Simulation summary

hybrid DFT (HSE06) predicts that Tl2MgCaI6 (#6) has a calculated minimum vertical band gap of 3.858 eV. DFT (r2SCAN) predicts that ZnCd2CaTe4 (#160) has a lowest optical-branch frequency at the BZ center (negative for an imaginary mode) of 15.24 cm^-1. MACE-MPA-0 (machine-learned potential) predicts that Be2ZnSe3 (Cc) has a ΔE_f of -0.8 eV per atom. PET-OMat-S (machine-learned potential) predicts that TiMoCo6 (P4/mmm) has a bulk modulus K of 204 GPa. DFT (PBEsol) gives SrZnHgAl2 (Cmcm) an average volume per atom of 21 A^3/atom. DFT (PBEsol) predicts that AuCuIn2Te4 (I-42m) has an elastic modulus C44 of 24.75 GPa, a Poisson's ratio ν_H in the Hill approximation of 0.342, a polycrystalline longitudinal sound velocity of 3.337 km s⁻¹, an isotropic aggregate V_S of 1.635 km s⁻¹ and a θ_D from the mean sound velocity of 173.9 K. PET-OMat-S (machine-learned potential) predicts that CuAuNi2 (#123) has a ΔE_f of 0.1 eV per atom. HSE03 gives Y3AuAl3Ge2 (P-62m) an average DOS within approximately ±0.2 eV of the Fermi level of 0.409 states/eV per atom. WC gives AgLuBaSe3 (#63) an average electron effective mass of 0.59 mₑ. DFT (r2SCAN) gives NbW4C5 (#38) an electron-phonon coupling strength λ of 0.291 and an electronic mean free path at room temperature of 10.44 nm. r2SCAN+rVV10 gives 2H-tungsten(IV) selenide (+1.5% biaxial strain in the (0001) plane) an E(ε) − E(0) of 6.780 meV/atom and an avg. in-plane stress (+ = tension) of 3.428 GPa. hybrid DFT (HSE06) gives InGaZnO4 (R3m) (-1.5% uniaxial strain along [1-100]) a calculated minimum vertical band gap of 2.974 eV. When unstrained InGaZnO4 (R-3m) is measured, the band gap is 3.27 eV (powder, optical gap). MACE-MPA-0 (machine-learned potential) gives K2NaAs (F-43m) a lowest optical-branch frequency at the BZ center (negative for an imaginary mode) of 82.94 cm^-1. DFT-LDA predicts that SnIrTiLi (#216) has an elastic modulus C44 of 106.6 GPa, a Poisson's ratio ν_H in the Hill approximation of 0.304, a polycrystalline longitudinal sound velocity of 5.239 km s⁻¹, an isotropic aggregate V_S of 2.782 km s⁻¹ and a θ_D from the mean sound velocity of 375.9 K. HSEsol predicts that hafnium zirconate (HfZrO4) (#59) (+0.75% shear strain between [010] and [100]) has a calculated bandgap of 5.8 eV. AM05 gives AgAu4Ni (#123) (+4.5% shear strain between [100] and [001]) a calculated bandgap of 0.0 eV. hybrid DFT (HSE06) predicts that TlK2AsCl6 (#146) (+1.6% biaxial strain in the (11-20) plane) has an average volume per atom of 33 A^3/atom. DFT (r2SCAN) gives TlCdCsCl6 (#149) an average volume per atom of 35 A^3/atom. DFT (PBEsol) predicts that Al3InP3As (#25) (-0.75% biaxial strain in the (001) plane) has a calculated bandgap of 1.2 eV. PET-OMat-S (machine-learned potential) gives Al8NP7 (#115) an average volume per atom of 19 A^3/atom. AM05 gives In2Hf2N (#166) an average DOS within approximately ±0.2 eV of the Fermi level of 0.372 states/eV per atom. HSE12 gives Pd8Ga (I4/mmm) an average DOS within approximately ±0.2 eV of the Fermi level of 0.600 states/eV per atom. hybrid DFT (HSE06) predicts that ZnNiPtTi (#119) (-2.25% uniaxial strain along [100]) has a calculated bandgap of 0.0 eV. GFN1-xTB (tight binding) predicts that B8 aluminium arsenide (-1% uniaxial strain along [0001]) (remark: doubtful: it relaxed to a cell whose proportions differ from the given one's by over 8%) has an E(ε) − E(0) of 0.510 meV/atom and an applied uniaxial stress (σ > 0 for tension) of -1.478 GPa.